{"compound": "Ca1 La1 S2", "space_group": "P4/mmm", "method": "TM", "cell volume per atom [Å³/atom]": 24.1}
{"compound": "Co1 F6 Rb1", "space_group": "R-3m", "method": "SCAN+rVV10", "cell volume per atom [Å³/atom]": 14.0}
{"compound": "Ba2 O6 Sc1 Ta1", "space_group": "P4/mmm", "method": "SOGGA", "cell volume per atom [Å³/atom]": 13.7}
{"compound": "Cs1 H2 I4 K1", "space_group": "I422", "method": "DFT-PBEsol", "cell volume per atom [Å³/atom]": 37.6}
{"compound": "Ir1 Rh2 V1", "space_group": "Ama2", "method": "DFT-r2SCAN", "cell volume per atom [Å³/atom]": 13.5}
{"compound": "H4SnP2F2", "space_group": "C2/m", "method": "DFT (LDA)", "cell volume per atom [Å³/atom]": 13.3}
{"compound": "Mo2PtRh", "space_group": "I4/mmm", "method": "DFT-r2SCAN", "cell volume per atom [Å³/atom]": 14.8}
{"compound": "Ag1 Al1 Mo2 Ru4", "space_group": "R-3m", "system": "uniaxial [0001] strain of -1.2%", "method": "DFT-PBEsol", "cell volume per atom [Å³/atom]": 14.2}
{"compound": "W2C", "space_group": "I4/mcm", "method": "DFT-HSE06", "cell volume per atom [Å³/atom]": 11.8}
{"compound": "Zr2ZnN", "space_group": "P63/mmc", "method": "AM05", "cell volume per atom [Å³/atom]": 15.9}
{"compound": "Ag2 Ge1 Hg1 Se3 Te1", "space_group": "Cm", "system": "P = 3 GPa", "method": "r2SCAN+SOC", "cell volume per atom [Å³/atom]": 25.8}
{"compound": "InB3N2Sb2", "space_group": "P-4m2", "method": "r2SCAN+SOC", "cell volume per atom [Å³/atom]": 14.2}
{"compound": "beta-cristobalite silicon(IV) oxide", "space_group": "I-42d", "system": "biaxially strained by +4.5% in the (100) plane", "method": "OFR2", "cell volume per atom [Å³/atom]": 16.1, "observed": "unstrained SiO2 (P3221): volume = 12.55 Å³/atom (diffraction)"}
{"compound": "Ag3 Au4 Cu1 Sc4", "space_group": "I4mm", "method": "DFT-PBEsol", "cell volume per atom [Å³/atom]": 17.5}
{"compound": "Cd1 Cu2 Ru2 Zn3", "space_group": "Fmmm", "method": "r2SCAN+SOC", "cell volume per atom [Å³/atom]": 13.7}
{"compound": "Au3In", "space_group": "P4/mmm", "method": "DFT-PBEsol", "cell volume per atom [Å³/atom]": 18.4, "observed": "Au3In (Pmmn): volume = 17.98 Å³/atom (diffraction)"}
{"compound": "Al1 Ir1 Mo1 W1", "space_group": "Pmmm", "method": "DFT-PBEsol", "cell volume per atom [Å³/atom]": 14.7}
{"compound": "2H-PbI2", "space_group": "P-3m1", "method": "rev-vdW-DF2", "cell volume per atom [Å³/atom]": 42.3, "observed": "volume = 41.79 Å³/atom (diffraction)"}
{"compound": "InGa4AlSb6", "space_group": "P3m1", "method": "DFT-HSE06", "cell volume per atom [Å³/atom]": 30.0}
{"compound": "NbRh2", "space_group": "Cmcm", "method": "r2SCAN+rVV10", "cell volume per atom [Å³/atom]": 14.9}
{"compound": "manganous sulfide (MnS)", "space_group": "I-4m2", "method": "DFT-r2SCAN", "cell volume per atom [Å³/atom]": 21.3, "observed": "MnS (F-43m): volume = 21.95 Å³/atom (diffraction)"}
{"compound": "N1 Ru1 Zr1", "space_group": "P4/nmm", "method": "SCAN", "cell volume per atom [Å³/atom]": 12.8}
{"compound": "Heusler GdCu2In", "method": "DFT-PBEsol", "cell volume per atom [Å³/atom]": 17.8, "observed": "volume = 18.32 Å³/atom (diffraction)"}
{"compound": "L21 NbCo2Al", "system": "biaxially strained by -0.8% in the (001) plane", "method": "DFT-r2SCAN", "cell volume per atom [Å³/atom]": 13.0}
{"compound": "SrIr3Ga2", "space_group": "P6/mmm", "method": "rev-vdW-DF2", "cell volume per atom [Å³/atom]": 17.9}
{"compound": "Li7 Zn1", "space_group": "Fm-3m", "method": "MS0", "cell volume per atom [Å³/atom]": 17.4}
{"compound": "ordered Hf2Ge0.5Si0.5", "space_group": "I422", "method": "r2SCAN+rVV10", "cell volume per atom [Å³/atom]": 18.7}
{"compound": "NbZr2C", "space_group": "Cmcm", "system": "+3% biaxial strain in the (010) plane", "method": "PET-OMat-S (machine-learned potential)", "cell volume per atom [Å³/atom]": 17.3}
{"compound": "zirconium disulphide (ZrS2)", "space_group": "C2/m", "method": "DFT-r2SCAN", "cell volume per atom [Å³/atom]": 23.2}
{"compound": "Cd2SiGeP2Bi2", "space_group": "C2", "method": "DFT-PBEsol", "cell volume per atom [Å³/atom]": 26.7}
{"compound": "Ge2 Pd1 Y1 Zn1", "space_group": "I-4m2", "method": "DFT-r2SCAN", "cell volume per atom [Å³/atom]": 18.0}
{"compound": "Ca2 Ge1 Sn1 Zn2", "space_group": "P-6m2", "method": "DFT-PBEsol", "cell volume per atom [Å³/atom]": 22.2}